First-principles data

Compound	Symmetry	System	expt.	Functional	Remark	Result
Zr2AsO	R-3m	at 7.5 GPa	-	LAK	-	density of states within about 0.2 eV of the Fermi level 0.512 states/eV per atom; mean Fermi velocity 4.830 10⁵ m/s
CdI2-type FeI₂	-	-	-	LDA	-	magnetic moment 1.3 μB/atom
AgCuGa2Se4	I-4	-	-	MACE-MPA-0+D3(BJ) (machine-learned potential)	-	formation energy -0.4 eV/atom
ordered Hf₀.₅Ti₁.₅N	Amm2, no. 38	uniaxially strained by +1% along [010]	-	PBEsol	-	volume 13 Å³/atom
Al₆N₃PAs₂	Cm, no. 8	-	-	revPBE+D3(BJ)	-	volume 15 Å³/atom
rhombohedral ScF₃	R-3c, no. 167	-	ScF3 (Pm-3m): volume = 16.15 Å³/atom (300 K, diffraction)	PBEsol	-	volume 16 Å³/atom
Pb₂ScNbO₆ (lead scandium niobium oxide)	Pmm2, no. 25	-	-	PBEsol	-	volume 14 Å³/atom
Ti₇C₃N₄	I4mm, no. 107	+1% (001) biaxial strain	-	PET-OMat-S (machine-learned potential)	-	energy relative to the unstrained cell 3.353 meV/atom; mean in-plane stress, positive in tension 5.312 GPa
FePt₂Ni₉ intermetallic	P4/mmm, no. 123	+3% biaxial strain in (110), no Poisson relaxation	-	PBEsol	-	magnetic moment 0.8 μB/atom
Sc₂GaN₃ (scandium gallium nitride)	C2/m, no. 12	-	-	PET-OMAD-S (machine-learned potential)	-	volume 11 Å³/atom
InF (indium fluoride)	Fm-3m, no. 225	-	-	rVV10	-	electron effective mass 0.19 m_e
InGaAlSb₃ (indium gallium aluminum antimonide)	P3m1, no. 156	-	-	r²SCAN+D3(BJ)	-	theoretical band gap 0.2 eV
InGaPAs	I212121	-1.5% uniaxial strain along [010], other dimensions held	-	PBE	doubtful: the gap is so narrow that the bands may be inverted	electron effective mass 0.03 m_e
h-BN	-	+3% biaxial strain in (0001), no Poisson relaxation	unstrained BN (hexagonal, P63/mmc): band gap = 6.4 eV (approximate)	HSE06@PBE	-	theoretical band gap 4.5 eV
ordered Ta₀.₅Nb₀.₅N	P3m1, no. 156	-	-	PBEsol	-	volume 13 Å³/atom
SnSi4Ge11	Pm	-1% biaxial strain in the (010) plane	-	HSE06	-	theoretical smallest direct gap 0.628 eV
Ni₂AgAl intermetallic	Fm-3m, no. 225	-	-	MS2	-	density of states within about 0.2 eV of the Fermi level 0.591 states/eV per atom; mean Fermi velocity 5.000 10⁵ m/s
CuTe	F-43m	-	-	PBEsol	without LO-TO splitting	highest zone-center phonon 192 cm-1
SnSe	-	sheet, +3% biaxial strain in its plane	-	HSE06	doubtful: the k-points may have missed a band edge, or a crossing of bands	theoretical band gap 1.4 eV
SnGe₃Se₃Te	Pm, no. 6	-	-	rev-vdW-DF2	without LO-TO splitting	highest zone-center phonon 207 cm-1
TiMnGa₂ intermetallic	Cmmm, no. 65	+0.75% (001) biaxial strain	-	PBEsol	-	magnetic moment 0.6 μB/atom
Ba₂SrHf₃O₉ (barium strontium hafnium oxide)	P4/mmm, no. 123	-	-	r²SCAN	-	shear modulus (Hill average) 107.6 GPa; Young's modulus (Hill average) 267.0 GPa; Poisson's ratio (Hill average) 0.241; longitudinal speed of sound in a polycrystal 6.268 km/s; transverse speed of sound in a polycrystal 3.661 km/s
stibiocolumbite (SbNbO₄)	-	-	band gap = 3.1 eV (powder, diffuse reflectance)	HSE06@PBE	-	theoretical band gap 4.1 eV
HfSi₄C₅	R3m, no. 160	-	-	PET-MAD-S 1.6 (machine-learned potential)	-	volume 11 Å³/atom
YAl₃O₆ (yttrium aluminum oxide)	R-3, no. 148	-	-	PBEsol	-	volume 11 Å³/atom
ordered Si₀.₅Ge₀.₂₅Sn₀.₂₅	Cm, no. 8	uniaxially strained by +1% along [100]	-	PBEsol	-	density of states within about 0.4 eV of the Fermi level 0.126 states/eV per atom; energy relative to the unstrained cell 0.583 meV/atom; uniaxial stress, positive in tension 0.810 GPa
wurtzite BAs	P63mc	-	BAs (zincblende, F-43m): band gap = 1.82 eV	GFN1-xTB (tight binding)	-	theoretical band gap 2.0 eV
Al₂NP	R3m, no. 160	under uniaxial strain of +1.6% in the [1-100] direction, other dimensions fixed	-	PET-OMat-S (machine-learned potential)	-	lowest optical phonon at the zone centre (negative if imaginary) 149.7 cm⁻¹
PbSnCdSe3	I4mm	on the lattice of PbSnCdS3	-	PBEsol	-	mean distance to the nearest neighbour 2.743 Å; mean distance from the Se site to its 6 nearest neighbours 2.860 Å
AlBN₂	P-3m1, no. 164	-	-	HSE06	-	theoretical band gap 3.4 eV
Hf₂VSe₆ (hafnium vanadium selenide)	-	sheet, +1% in-plane biaxial strain	-	PBE	-	magnetic moment 0.1 μB/atom
Sc₃HfRu₈ intermetallic	R3m, no. 160	-	-	r²SCAN+SOC	-	density of states within about 0.4 eV of the Fermi level 0.962 states/eV per atom